First-principles data

Crystal, Space group, Case, Method, Remark, Result, observed
HgZn₂AsI₃, Pm, -, PET-OMAD-S (machine-learned potential), without LO-TO splitting, ω_max(Γ) 256 cm-1, -
AlCu₂BSe₄, I4̄, +1.5% uniaxial strain along [001], HSEsol, -, volume per atom 18.9 Å3/atom, -
CoZn₂MnSe₄, P4̄2m, +1.5% uniaxial strain along [001], HSE03, -, lowest zone-centre optic mode frequency (negative when imaginary) 64.62 cm-1, -
In₃Ta₅, Cmmm, -, HSE, without LO-TO splitting, ω_max(Γ) 197 cm-1, -
ordered Ga₀.₂₅Al₀.₇₅P₀.₇₅As₀.₂₅, R3m, -, r²SCAN, -, volume per atom 21.0 Å3/atom, -
MgRb₂O₂, Ibam, -, AM05, -, orientationally averaged effective hole mass (harmonic average) 2.101 m_e, -
Al4Sb3As, R-3m, -, GGA-PBEsol, -, c33 106.9 GPa; c44 40.55 GPa; ν (Hill average) 0.332; vL (polycrystal) 4.537 km s⁻¹; transverse acoustic velocity vT in polycrystalline form 2.276 km s⁻¹; Debye temperature from elastic constants 272.3 K, -
Sn₈Eu₃Ca, P3̄m1, -, GGA-PBEsol, -, ρ 6.802 g/cm³; mean nearest-neighbour (NN) spacing 3.002 Å; unit-cell parameter a 9.129 Å; c lattice constant 4.890 Å; mean bond length at the Ca site for 6-fold coordination 3.189 Å; mean bond length at the Eu site for 6-fold coordination 3.220 Å, -
AlScTe₃, P2₁/m, -, GGA-PBEsol, doubtful, total (electronic + ionic) dielectric constant 12.0, -
Ga₃InBa, I4̄m2, -, r²SCAN, -, average DOS within approximately ±0.2 eV of the Fermi level 0.215 states/eV per atom, -
BiSI, P3m1, -, HSE06+D3, without LO-TO splitting, ω_max(Γ) 243 cm-1, "BiSI (Pnma): highest zone-centre phonon = 284 cm⁻¹ (film, Raman)"
cubic double perovskite TaScBa₂O₆, -, -, DD-RSH-CAM, -, calculated bandgap energy 5.94 eV, "band gap = 4.66 eV (powder, diffuse reflectance)"
CaWO4, I41/a, -, GGA-PBEsol, -, volume per atom 12.8 Å3/atom, "volume = 13.02 Å³/atom (298 K, diffraction)"
Sr₂Ba₂As₂O, I4/mmm, -, r2SCAN0, -, calculated lowest direct bandgap 2.075 eV, -
Y3CuZn2, P-3m1, -, r2SCAN+SOC, -, heat of formation -0.34 eV per atom, -
K2AuCoO4, Pm, -, r2SCAN+rVV10, doubtful: it includes the strain energy of another functional's geometry, heat of formation -1.19 eV per atom, -
Pb₃SnIr₂, Pn3̄m, +3% shear strain between [001] and [110], r²SCAN, -, energy relative to the unstrained structure 0.606 meV/atom; σ_shear 0.297 GPa, -
Y₂C, P6₃/mmc, -, AM05, -, average DOS within approximately ±0.2 eV of the Fermi level 1.002 states/eV per atom, -
Nb3Zn, Pm-3m, on the lattice of Zr3Zn, SG4, -, "average DOS within approximately ±0.2 eV of the Fermi level 1.516 states/eV per atom; average vF 2.899 10⁵ m/s; Drude ħω_p (rms average over x, y and z) 5.334 eV; orientation-averaged ρλ product 6.732 10⁻¹⁶ Ω m²", -
La3AlC, Pm-3m, -, r²SCAN, -, average DOS within approximately ±0.2 eV of the Fermi level 0.612 states/eV per atom, -
Ga₂CS, P4̄m2, -, TASK, -, CBM effective mass 0.27 m_e, -
Pd₂LaSb, R3̄m, -, LDA+SOC, -, average DOS within approximately ±0.2 eV of the Fermi level 0.403 states/eV per atom; average vF 6.057 10⁵ m/s, -
Bi₂Te₂S, C2/m, -, optB86b-vdW, -, volume per atom 31.6 Å3/atom, Bi2Te2S (R-3m): volume = 32.48 Å³/atom (diffraction)
MgBa₂Te₂F₂, P4̄m2, -, PBEsol+D3, -, volume per atom 27.3 Å3/atom, -
Sn2HfS2Se4, P3m1, -, optB88-vdW, -, orientationally averaged effective hole mass (harmonic average) 0.603 m_e, -
AlGa₅InP₇, R3m, on the lattice of InGa5AlAs7, r²SCAN, -, lowest zone-centre optic mode frequency (negative when imaginary) 41.76 cm-1, -
Al₂CS, P4̄m2, -, HSE, -, calculated lowest direct bandgap 2.306 eV, -
ZnNaLi₂F₆, Fm3̄m, -, HSE, -, lowest zone-centre optic mode frequency (negative when imaginary) -474.8 cm-1, -
TaKF₆, R3̄m, -, GGA-PBEsol, -, lowest zone-centre optic mode frequency (negative when imaginary) -27.01 cm-1; mean electronic dielectric constant ε∞ 2.122; zero-frequency electronic refractive index (directional average) 1.457; birefringence Δn (ne − no) 0.014, -
ordered In₀.₂₅Ga₀.₇₅P₀.₅Sb₀.₅, R3m, +4.5% shear strain between [11-20] and [1-100], PET-OMAD-S (machine-learned potential), -, lowest zone-centre optic mode frequency (negative when imaginary) 29.20 cm-1, -
ZrTiNbN3, P3m1, -, vdW-DF3-opt1, -, volume per atom 10.6 Å3/atom, -
Al₆Rh₃Ni, Amm2, -, MACE-MPA-0 (machine-learned potential), -, heat of formation -0.79 eV per atom, -